crystal; symmetry; system; observed; theory; result
In₂AlGa₃Sb₆; #1; -; -; DFT-HSE06; "calculated direct band gap 0.726 eV; hole effective mass (harmonic mean over directions) 0.092 m_e"
Ca₃Zn₃BiSb₂H₃; #146; -; -; PBEsol+D3; calculated direct band gap 1.544 eV
2H-BaNiO3; P63/mmc; -; -; mBJ; calculated direct band gap 2.723 eV
CrVO4-type indium orthovanadate; -; +1.5% biaxial strain in the (100) plane, other dimensions held; -; DFT-HSE06; calculated direct band gap 4.685 eV
yttrium mononitride; #194; -; YN (Fm-3m): smallest direct gap = 1.45 eV (powder, optical absorption edge); DFT-HSE06; calculated direct band gap 1.963 eV
BAl₃P₃Sb; #38; -; -; r2SCAN+D3(BJ); calculated direct band gap 1.211 eV
TaRuAs; #216; +3% biaxial strain in the (111) plane, other dimensions held; -; GW (G0W0 from r2SCAN); calculated direct band gap 0.884 eV
CsNa2LaI6; R3; -; -; DD-RSH-CAM; calculated direct band gap 5.788 eV
beryllium telluride; #216; +1.5% shear strain between [110] and [001]; unstrained BeTe (F-43m): smallest direct gap = 4.2 eV; GLLB-SC; calculated direct band gap 4.731 eV
CuNbO₃; #12; -; smallest direct gap = 2.09 eV (powder, diffuse reflectance); GW (G0W0 from r2SCAN); calculated direct band gap 2.431 eV
BaMg2AsSb; P3m1; -; -; GW (G0W0 from HSE06); calculated direct band gap 1.993 eV
ZnIn₃AsTe₄; #1; on the lattice of ZnIn3AsSe4; -; DFT-PBEsol; calculated direct band gap 0.793 eV